Simulation summary

When ScCdCuO$_3$ (R3m, No. 160) is calculated with r2SCAN+rVV10, the average volume per atom is 13.0 Å^3/atom.
We ran r2SCAN on Ru$_3$ZrSc$_2$ (Cmmm, No. 65) and found that its average volume per atom is 16.6 Å^3/atom.
When ZrPtGe (P63mc) is calculated with r2SCAN, the average volume per atom is 19.0 Å^3/atom. Experiment gives ZrPtGe (Pnma) a volume of 16.91 Å³/atom (295 K, diffraction).
When HfTe (P-6m2) is calculated with r2SCAN+rVV10, the average volume per atom is 23.1 Å^3/atom.
When V$_2$PdBa$_2$O$_8$ (C2/m, No. 12) is calculated with r2SCAN, the average volume per atom is 17.5 Å^3/atom.
When β′-Mg$_9$Si$_5$ is calculated with r2SCAN, the average volume per atom is 19.4 Å^3/atom.
We ran PBEsol on Al$_2$W$_2$Ti$_3$Hf (Pn-3m, No. 224) and found that its average volume per atom is 16.3 Å^3/atom.
We ran r2SCAN on SnZnSb$_2$ (R32, No. 155) and found that its average volume per atom is 39.5 Å^3/atom.
We ran r2SCAN+U on Nb$_4$Cu$_2$O$_{11}$ (Cc, No. 9) and found that its average volume per atom is 12.4 Å^3/atom.
When NiCo$_2$MnNb$_2$Sb$_3$ (Imm2, No. 44) is calculated with r2SCAN, the average volume per atom is 17.4 Å^3/atom.
We ran r2SCAN on Zr$_4$LiC$_4$O (I4/mmm, No. 139) and found that its average volume per atom is 12.5 Å^3/atom.
When LuHfZnGa3Al10 (P4mm) is calculated with PBEsol, the average volume per atom is 16.6 Å^3/atom.